Simulation summary

Task: estimate the r2SCAN result for an indium-on-aluminum substitution (next to 12 Al) in Al7Au (Fm-3m) (1 in 56).
Answer: unit-cell edge length a 8.006 Å, average bond length at the dopant site (12 nearest neighbors) 2.896 Å and volume change per atom 0.903 %

Q: What does PBEsol give for ilmenite-type NbLiO3?
A: The unit-cell edge length a is 5.193 Å, the c-axis length is 14.16 Å, the crystallographic density D_x is 4.456 g/cc, the mean nearest-neighbor separation is 1.936 Å and the mean nearest-neighbour (NN) distance of lithium for a coordination number of 6 is 2.185 Å.
Experimentally, it has a = 5.212, c = 14.356 Å (diffraction). Experimentally, NbLiO3 (trigonal, R3c) has a density of 4.64 g/cm³ (X-ray density).

Task: estimate the r2SCAN result for a tin-on-arsenic substitution in Ga4P2AsSb (P222_1) (1 in 4).
Answer: unit-cell edge length a 5.732 Å, b 11.43 Å, c-axis length 5.670 Å, average bond length at the dopant site (4 nearest neighbors) 2.560 Å and volume change per atom 1.610 %

Q: What does PBEsol give for a (110) slab of BiRb3 (about 10 Å thick)?
A: The unit-cell edge length a is 6.302 Å, the b is 8.912 Å, the mean nearest-neighbor separation is 3.696 Å and the vertical distance between the top and bottom atoms is 7.188 Å.

Task: estimate the PBEsol result for Br substituting for Se (site 1 of 2) in La5AlSe8 (I-4) (1 in 16).
Answer: unit-cell edge length a 8.965 Å, c-axis length 8.945 Å, average bond length at the dopant site (9 nearest neighbors) 3.273 Å and volume change per atom 0.360 %

Task: estimate the HSE06 result for CuGaBr4 (I-4).
Answer: unit-cell edge length a 6.084 Å and c-axis length 10.56 Å

Q: What does r2SCAN give for a lead-on-indium substitution (next to 6 Cu) in In2CuCo (P6/mmm) (1 in 18)?
A: The unit-cell edge length a is 5.262 Å, the c-axis length is 9.048 Å, the average bond length at the dopant site (6 nearest neighbors) is 2.674 Å and the volume change per atom is 0.782 %.

Q: What does HSE06+D3 give for Sn3TiS8 (P2/m)?
A: The unit-cell edge length a is 6.029 Å, the b is 3.583 Å, the c-axis length is 12.52 Å, the crystallographic density D_x is 4.057 g/cc, the mean nearest-neighbor separation is 2.502 Å and the β (conventional cell) is 90.65 degrees.

Q: What does r2SCAN give for a scandium-on-copper substitution in CuSr2O3 (Immm) (1 in 5)?
A: The unit-cell edge length a is 3.476 Å, the b is 3.983 Å, the c-axis length is 12.82 Å, the average bond length at the dopant site (4 nearest neighbors) is 2.012 Å and the volume change per atom is 2.219 %.

Task: estimate the PBEsol result for a gadolinium-on-titanium substitution in alpha-PbO2-type TiO2 (1 in 8).
Answer: unit-cell edge length a 4.639 Å, b 5.551 Å, c-axis length 4.976 Å, average bond length at the dopant site (6 nearest neighbors) 2.226 Å and volume change per atom 5.300 %

Task: estimate the r2SCAN result for Sn4PbMgSe6 (P2/m).
Answer: unit-cell edge length a 7.373 Å, b 4.224 Å and c-axis length 10.30 Å

Q: What does r2SCAN give for a chlorine-on-tellurium substitution in ordered HgS0.5Te0.5 (P-4m2) (1 in 8)?
A: The unit-cell edge length a is 4.415 Å, the c-axis length is 6.297 Å, the average bond length at the dopant site (4 nearest neighbors) is 2.950 Å and the volume change per atom is -0.030 %.